First-principles data

AgCuHgSnTe4 (I-4) by r²SCANh → calculated minimum direct band gap 0.31 eV, D_calc 6.52 g/cm3, decomposition energy (negative if stable) -1 meV atom⁻¹
Sc3MoN4 (No. 217) by r²SCAN+rVV10 → D_calc 5.50 g/cm3, decomposition energy (negative if stable) -37 meV atom⁻¹, energy of cohesion 6.61 eV per atom
La3Al5O12 (Ia-3d), gap: HSE06, wavelength: 589, thickness: 500 by an independent-particle absorption spectrum (r²SCAN, shifted to HSE06's gap) → calculated absorption onset offset E_onset − Eg 0.71 eV, index of refraction at 589 nm 1.86, birefringence value (Δn) at λ = 589 nm 0.000
ordered Ta2.5Nb2.5Mo (10-1) (No. 12) by r²SCAN → E_vac − EF 3.86 eV
La2YNi (No. 62) by a learned potential, on slabs that it relaxed and DFT didn't → weighted surface energy ⟨γ⟩ from the Wulff construction (slabs optimised with an ML potential, not with DFT) 1.08 J m⁻², relative area of the predominant {hkl} family on the equilibrium crystal shape (ECS), from MLIP-optimized slabs without DFT reoptimization 12 %, flatness of the Wulff polyhedron based on surface slabs relaxed only with a machine-learned force field 1.01, Wulff shape elongation (MLIP-relaxed slabs, no DFT relaxation) 1.03, equilibrium morphology sphericity (slabs optimised by ML potential, not by DFT) 0.98
Pd15InBi4 (P4/mmm), interstitial B by r²SCAN → binding energy (BE) of one additional B atom -0.02 eV, relaxation volume of one B interstitial 10.0 Å3, M_tot(host cell + one B atom) − M_tot(host cell) 0.00 Bohr magnetons
In2Al4O9 (No. 165), helium in an interstitial position by r²SCAN → binding energy (BE) of one additional He atom -1.78 eV, relaxation volume of one He interstitial 3.2 Å3, M_tot(host cell + one He atom) − M_tot(host cell) 0.00 Bohr magnetons
Bi2OS2 (No. 129) by HSE → calculated minimum direct band gap 1.31 eV, calculated electronic band gap Eg with SOC included 0.69 eV [experimental value: band gap 0.99 eV (tetragonal layered, CeOBiS2 type, powder, diffuse reflectance)]
Al7TiW12O48 (No. 1) by r²SCAN → formation energy -2.59 eV per atom
Na3Ca3AlP4 (No. 186), substitutional vanadium on the aluminum site by r²SCAN, against HSE06's band edges → donor transition level below the conduction band minimum 0.87 eV, acceptor level position above Ev 1.87 eV, min(ET − EV, EC − ET) for the deepest defect level 0.87 eV
2H-LiTaS2 by r²SCAN → optical dielectric constant calculated with r2SCAN 10.86
NbF4 (niobium(IV) fluoride) (No. 139) by r²SCAN → bulk modulus 50 GPa
Ag2SnSe3 (No. 36) by r²SCAN → calculated minimum direct band gap 0.20 eV
MgAlON (No. 29) by HSE → calculated VBM–CBM gap 4.34 eV
MgZrO3 (magnesium zirconium trioxide) (No. 161) by HSE → HSE06 conduction-band complexity factor 6.5, HSE06 electron effective mass along the lightest direction 1.86 m₀, maximum eigenvalue of the electron effective mass tensor at the HSE06 level 2.33 m₀, min[E_CB2(k) − E_CB1(k)] for k near the CBM (HSE06) 0.03 eV, assured HSE06 conduction-band complexity factor 6.5, assured DOS mass md* for electrons from HSE06 6.97 m₀
V2RhIr5 (P4/mmm), (112) surface by r²SCAN → γ_surf 2.72 J m⁻²
M-fergusonite praseodymium orthoniobate, hydrogen in an interstitial position by r²SCAN+rVV10, against HSE06's band edges (remark: 4f levels left out) → min(ET − EV, EC − ET) for the deepest defect level 1.32 eV, donor transition level below the conduction band minimum 1.32 eV, acceptor level position above Ev 3.93 eV, H⁺ interstitial formation energy at the valence band edge -2.13 eV
Cs2Al2O3(O2) (No. 8) by r²SCAN+rVV10 → calculated VBM–CBM gap 4.16 eV
Hf3SiN2 (No. 194) by GGA-PBEsol → formation energy -1.45 eV per atom
As4Se3 (tetraarsenic triselenide) (No. 166) by r²SCAN+D4 → D_calc 5.52 g/cm3, decomposition energy (negative if stable) 35 meV atom⁻¹, density of states at the Fermi level 0.04 per eV per atom
La3Pt4Zn7 (No. 71) by r²SCAN → volume per atom 19.2 Å³ per atom
clinopyroxene CaCoSi2O6 by r²SCAN+U → modulus of rigidity (G) 64 GPa, Young's modulus 163 GPa
Ca5Pb2GaBr16 (No. 8) by HSEsol → formation energy -1.70 eV per atom
Y8Al7VO24 (No. 2) by r²SCAN0 → calculated VBM–CBM gap 4.55 eV
9R-barium manganese trioxide by r²SCAN, at 300 K with vibrations → r2SCAN volume at 300 K including vibrational effects 13.06 Å³ per atom [experimental value: volume 12.93 Å³/atom (diffraction)]
HoMoO4Cl (001) (No. 12) by band alignment in G0W0 (on r²SCAN's bands) (remark: 4f levels left out) → G0W0 ionization potential 9.90 eV
DyWB4 (No. 55) by HSE (remark: 4f levels left out) → calculated VBM–CBM gap 0.38 eV
Fe3Al2Si (10-12) (No. 164) by BEEF-vdW, on RPBE's structures → energy of adsorption Ead of hydrogen at the BEEF-vdW level -0.58 eV, energy of adsorption Ead of sulfur at the BEEF-vdW level -2.39 eV, hydrogen adsorption energy minus sulfur adsorption energy with the BEEF-vdW functional 1.80 eV
BiWSbO6 (C2) by HSEsol → volume per atom 13.6 Å³ per atom
orthorhombic perovskite barium lead oxide by r²SCAN+rVV10, for its lowest face → surface formation energy per unit area 1.11 J m⁻², ionisation energy (IE) for this crystal face 6.27 eV
CuAu-type In0.5Ga0.5P, substitutional zinc on the gallium site by r²SCAN, against HSE06's band edges → min(ET − EV, EC − ET) for the deepest defect level 0.05 eV, ionisation energy of the Zn acceptor (EA − E_VBM) 0.05 eV
SrHg2In2 (I4/mmm) by r²SCAN+rVV10 → volume per atom 26.6 Å³ per atom